Simulation summary

We ran r2SCAN meta-GGA on the (103) face of ordered Sn0.25Ge0.75 (space group P-4m2) and found that its specific surface energy is 0.87 J m-2. We ran DD-RSH-CAM with spin-orbit coupling on MgTe (magnesium telluride) (space group F-43m) and found that its calculated band-gap energy is 3.75 eV. As measured, MgTe (F-43m) has a band gap of 3.6 eV. We ran r2SCAN meta-GGA on Co4Mn3Si (space group I4/mmm) and found that its resistivity–mean free path product is 17.9 10⁻¹⁶ Ω m², its best-axis ρλ product is 16.8 10⁻¹⁶ Ω m², its product of bulk resistivity and mean free path along the least favourable axis is 20.6 10⁻¹⁶ Ω m² and its degree of current spin polarization (negative when minority-spin dominated) is 100 %. We ran r²SCAN+U on Cu3V2O8 (copper(II) orthovanadate) (space group P21/c) and found that its rigidity modulus is 46 GPa and its Young's modulus E is 117 GPa. When InAsTe3 (space group R3m) is calculated with HSE06 hybrid DFT, the calculated band-gap energy is 0.41 eV. When Al2V3C (space group P4132) is calculated with r2SCAN meta-GGA, the ρ is 4.97 g/cm^3, the energy relative to the most stable decomposition products is 25 meV atom⁻¹, the energy of cohesion is 5.27 eV atom⁻¹ and the D(EF) is 0.51 per eV per atom. When tetragonal zircon BiVO4 (space group I41/amd) is calculated with HSE06 hybrid DFT, the high-frequency dielectric constant is 4.95, the lowest optical phonon frequency at Γ is 56 cm-1 and the maximum phonon frequency ω_max at Γ (with NAC) is 952 cm-1. When FeBaF4 (space group Cmc21) is calculated with r²SCAN+rVV10, at 0 K, by one route, the Ps is 10.4 μC/cm2. We ran r²SCANh on K2NaGaAs2 (space group Ibam) and found that its formation energy from the elements is -0.66 eV atom⁻¹. We ran r2SCAN meta-GGA on C14 Mg2Y and found that its r2SCAN electron-phonon resistivity at 300 K in the lowest-resistivity direction, including any SOC correction is 38.92 μΩ·cm. When Sc6SbSe4 (space group C2/m) is calculated with r²SCAN, with independent particles, the imaginary refractive index k of the film at 365 nm is 1.59 and the real part of the film's complex refractive index at 365 nm is 2.23. When the (100) surface of Rb2BaNb2O7 (space group Fmm2) is calculated with r2SCAN meta-GGA, the specific surface energy is 0.16 J m-2. When In4SnS8 (space group R3m) is calculated with MPB, on r²SCAN+rVV10 with the gap of HSE06 (remark: the shortest wavelength that was tried), the shortest wavelength with anomalous dispersion in a waveguide is 1036 nm. When SnZnCu2Te3Se (space group P1) (temperature: 300) is calculated with r2SCAN meta-GGA, the maximum directional lattice thermal conductivity at 300 K from the Boltzmann transport equation with r2SCAN is 7.54 W/m-K, the mean κ_lat at 300 K with no phonon–isotope scattering (r2SCAN phonon BTE) is 7.42 W/m-K, the four-phonon contribution to the total scattering rate of heat-carrying phonons at 300 K (BTE, r2SCAN) is 14.3 %, the phonon mean free path at 50% cumulative lattice thermal conductivity at 300 K (BTE, r2SCAN) is 129.4 nm, the κ_lat along the a axis at 300 K from the phonon Boltzmann equation in r2SCAN is 7.43 W/m-K and the lattice contribution to the thermal conductivity along b at 300 K (Boltzmann transport, r2SCAN meta-GGA) is 7.24 W/m-K. We ran r²SCAN+rVV10 on the (001) face of GeAsSe (space group Pnna) and found that its VBM depth below vacuum is 5.91 eV. When GeAs4Te7 (space group P-3m1) is calculated with vdW-DF-cx, the calculated band-gap energy is 0.14 eV. We ran r²SCAN+rVV10, for the best-conducting or the mean polarisation on CdSr3Li (space group Cmcm) and found that its ħω_p of the lowest plasmon (most conductive polarisation or polarisation average) is 6.25 eV. We ran r²SCAN+rVV10 on SnCu2Te2Se (space group Imm2) and found that its formation energy from the elements is -0.20 eV atom⁻¹. When ordered Hg0.2Cd0.8S (space group I-4) is calculated with r2SCAN meta-GGA, the magnetization M is 0.00 μ_B/atom. We ran derived from AMSET without the carriers' screening of phonons (r²SCAN's bands fitted to HSE06's, with spin-orbit coupling), and from the phonons' Boltzmann equation (r²SCAN+rVV10) on ordered ZnTe0.5Se0.5 (space group P-4m2) and found that its figure of merit zT at 900 K and optimal electron doping, with κl scaled from its 300 K value is 0.142. We ran Boltzmann equation in r²SCAN+rVV10, with Bi's mass set to 40 on Ca2BiO2(AsO4) (space group Cmc21) (temperature: 300, mass of: Bi, mass: 40.0) and found that its Γ_4ph/Γ_total of heat-carrying phonons at 300 K (r2SCAN, BTE, mass of one element changed) is 11.0 %, its phonon mean free path at 50% cumulative lattice thermal conductivity at 300 K (BTE, r2SCAN, one element's mass changed) is 17.9 nm, its a-axis lattice thermal conductivity κ_lat at 300 K with mass substitution on one element (r2SCAN, phonon BTE) is 2.30 W/m-K, its κL along b at 300 K (r2SCAN, phonon BTE, modified mass for one element) is 1.52 W/m-K and its lattice thermal conductivity along the c axis at 300 K (BTE, r2SCAN, one element's mass modified) is 3.45 W/m-K. When the (10-1) face of Tl3S2 (space group Pm) is calculated with r²SCAN+rVV10, the specific surface energy is 0.29 J m-2. When ordered In0.5GaAl0.5O3 (space group C2/c) is calculated with DFT (PBEsol), the magnetization M is 0.00 μ_B/atom. We ran HSE06 hybrid DFT on Bi2Ge2S5 (space group P-3m1) and found that its calculated band-gap energy is 1.06 eV.